SOGGA11 gives tetragonal Pt1 V7 (I4/mmm) (remark: doubtful: it includes the strain energy of another functional's geometry) a formation energy from the elements of -0.23 eV/atom.

r²SCAN predicts that C40 WAl2 (under 4 GPa) has a relative volume change of -2.219 %.

r2SCAN+rVV10 predicts that trigonal C2 Pb1 Sn1 (P3m1) has a density of 8.119 g/cm^3, an average nearest-neighbor distance of 2.099 Å, a cell parameter a of 3.501 Å, a unit cell dimension c of 26.98 Å and a mean first-shell distance at the Sn site of 2.165 Å.

LDA predicts that monoclinic Ag2 Al5 Cu3 (Cm) ((100) in-plane biaxial strain of -1.6%) has an electronic DOS in a window of about ±0.2 eV centered on the Fermi energy of 0.228 states/eV per atom.

GGA-PBEsol predicts that orthorhombic Ge1 O4 Pb2 (Pnma) has a lowest zone-centre optic mode frequency (negative when imaginary) of -63.05 cm^-1.

r²SCAN predicts that PtNi (R-3m) (spins ferromagnetic) (remark: doubtful: it includes the strain energy of another functional's geometry) has a formation energy from the elements of -0.11 eV/atom. In experiments on PtNi (P4/mmm), the formation enthalpy is -19 kJ/mol (298 K, calorimetry).

r²SCAN predicts that cubic Fe (Fm-3m) (remark: doubtful) has a total magnetic moment per atom of 2.85 μB per atom. Experiment gives Fe (Im-3m) a saturation moment per atom of 2.216 μB (extrapolated to 0 K).

rev-vdW-DF2 gives CuNCO (P21/m) a formation energy from the elements of -0.36 eV/atom.

HSE06 predicts that tetragonal Ag1 Nb1 O4 Zn1 (I-4) ((001) in-plane biaxial strain of -1.5%) has a cell parameter a of 5.146 Å, a unit cell dimension c of 8.860 Å, a density of 4.673 g/cm^3, an average nearest-neighbor distance of 1.936 Å, a smallest first-neighbour distance of silver of 2.384 Å and a longest Ag–neighbour distance in the first coordination sphere of 2.384 Å.

SG4 predicts that tetragonal Mn1 Pd4 Ti3 (P4/mmm) ((001) in-plane biaxial strain of -0.8%) has an electronic DOS in a window of about ±0.2 eV centered on the Fermi energy of 0.625 states/eV per atom, a total energy per atom referenced to zero strain of 0.899 meV per atom and an average of the two in-plane principal stresses (tension taken as positive) of -1.273 GPa.

BEEF-vdW predicts that tetragonal Co1 Fe3 Mn3 Pt1 (P4mm) ((001) in-plane biaxial strain of +1.5%) (remark: doubtful) has an electronic DOS in a window of about ±0.2 eV centered on the Fermi energy of 1.168 states/eV per atom, a spin polarization near the Fermi level of 1.39 % and a max. atomic spin moment ms of 2.178 μ_B.

r²SCAN gives orthorhombic Hf1 Sb1 (Cmcm) an electronic DOS in a window of about ±0.4 eV centered on the Fermi energy of 0.494 states/eV per atom and an E − E(P63/mmc) of -80.00 meV per atom.

HSE06+BSE gives orthorhombic GeS (Pnma) a median of the energy distribution of optical transitions of 4.194 eV.

HSE06 predicts that Li2ZnBr2I2 (P1) (+2% uniaxial strain along [010]) has a theoretical energy gap of 4.55 eV.

MACE-MPA-0 (machine-learned potential) predicts that tetragonal Mn1 V2 (I4/mmm) has a bulk modulus B0 of 226 GPa.

GGA-PBEsol gives Pt2Si3 (P63/mmc) (at 4 GPa) a theoretical energy gap of 0.00 eV.

r²SCAN predicts that cubic Ag3PO4 (+1.6% axial strain along [001] at fixed cross-section) has a median of the energy distribution of optical transitions of 8.187 eV, a total energy per atom referenced to zero strain of 0.954 meV per atom and a uniaxial stress (tension positive) of 1.813 GPa.

EAM (force field) gives trigonal Co1 Cu1 (P-3m1) a V/N of 11.7 Å³ per atom.

HSE06+D3 gives monoclinic C2H5O3Re (P2_1/c) (under 4.5 GPa) a cell parameter a of 6.031 Å, a lattice parameter b of 4.660 Å, a unit cell dimension c of 14.77 Å, a density of 4.383 g/cm^3, an average nearest-neighbor distance of 1.311 Å and a smallest first-neighbour distance of oxygen of 1.702 Å. Measurements on C2H5O3Re (P21/c) find a = 6.421 Å (single crystal, 150 K, single-crystal X-ray diffraction, on the paper's own axes).

GGA-PBEsol predicts that CuGaTi2O6 (R3) (-1.2% biaxial strain in the (10-10) plane) has a total energy per atom referenced to zero strain of 2.783 meV per atom and an average of the two in-plane principal stresses (tension taken as positive) of -3.462 GPa.

GGA-PBEsol gives tetragonal In8 Pd1 (I4/mmm) a density of 7.962 g/cm^3, an average nearest-neighbor distance of 3.014 Å, a cell parameter a of 11.36 Å, a unit cell dimension c of 3.311 Å and an avg. NN distance at the Pd site (12 neighbors) of 3.115 Å.

DD-RSH-CAM gives hexagonal SrNiO3 (P6_3/mmc) a theoretical energy gap of 4.25 eV.

MACE-MPA-0 (machine-learned potential) predicts that hexagonal Cr1 Mo1 N4 V2 (P-6m2) has a bulk modulus B0 of 281 GPa.

PET-OMat-S (machine-learned potential) gives trigonal Hg3 Pb2 S6 Zn1 (P3m1) (remark: without LO-TO splitting) an ω_max(Γ) of 274 cm^-1.